First-principles data

When Cu2WS4 (P-42m) (+3% biaxial strain in the (001) plane, other dimensions held) is calculated with rev-vdW-DF2, the computed band gap is 1.3 eV. Experiment gives unstrained Cu2WS4 (I-42m) a band gap of 2.1 eV (powder, diffuse reflectance). When Hf3ZrN4 (C2/m) (-3% biaxial strain in the (010) plane, other dimensions held) is calculated with PBE, the electronic density of states near the Fermi level (within about 0.2 eV) is 0.299 states/eV per atom and the mean in-plane normal stress in the tension-positive convention is -21.91 GPa. We ran PBE+U on monoclinic Cr₂Eu₂MoSi₄ (P2₁/c) and found that its total magnetic moment per atom is 1.1 μB/atom. We ran PBEsol on CsRbAg4I6 (Amm2) (-1.2% uniaxial strain along [010]) and found that its distance from iodine to the furthest atom in its first coordination sphere is 2.918 angstrom and its average lateral strain is 0.434 %. We ran PBEsol on orthorhombic Co₅Ge₆RuZr (Cmm2) (biaxial ε∥ = +3%, (010) plane) and found that its electronic density of states near the Fermi level (within about 0.4 eV) is 0.852 states/eV per atom, its strain-induced change in total energy is 26.85 meV per atom and its mean in-plane normal stress in the tension-positive convention is 9.995 GPa. When trigonal C₄PtSnTa₄ (P3m1) is calculated with MACE-MPA-0 (machine-learned potential), the bulk modulus is 124 GPa. When BrCsI₂Sn perovskite (P4/mmm) is calculated with PBEsol, the average volume per atom is 44 A^3/atom. When monoclinic ordered TiSi₀.₇₅Ge₀.₂₅ (P2/m) (biaxial ε∥ = +2.4%, (001) plane) is calculated with revPBE, the computed band gap is 0.0 eV. We ran SevenNet-l3i5 (machine-learned potential) on orthorhombic FNbSe₂ (P2₁2₁2₁) and found that its average volume per atom is 28 A^3/atom. When tetragonal GaInN₃Y (I4mm) is calculated with SevenNet-l3i5 (machine-learned potential), the average volume per atom is 13 A^3/atom. When tetragonal Cl₂Mg (P4₂/mnm) is calculated with PBE+D3, the average volume per atom is 23 A^3/atom. Measurements on Cl2Mg (P-3m1) find a volume of 22.68 Å³/atom (diffraction). We ran revPBE on cubic MgPt₂ (Fd3̄m) (remark: doubtful) and found that its electronic density of states near the Fermi level (within about 0.2 eV) is 0.688 states/eV per atom. We ran PBEsol on hexagonal CrN (P6₃mc) (at the lattice parameters of MoN) (remark: doubtful) and found that its electronic density of states near the Fermi level (within about 0.4 eV) is 0.759 states/eV per atom. We ran PBEsol on trigonal Ga₂InP₃ (P3m1) (remark: doubtful) and found that its static dielectric constant is 14. We ran PBEsol on orthorhombic Pt₇Si₄ (Imm2) (at p = 4 GPa) and found that its average volume per atom is 14 A^3/atom. When orthorhombic ordered Si₀.₇₅Ge₀.₂₅O₂ (Pmmm) (uniaxially strained by +1.5% along [100]) is calculated with WC, the computed band gap is 3.8 eV.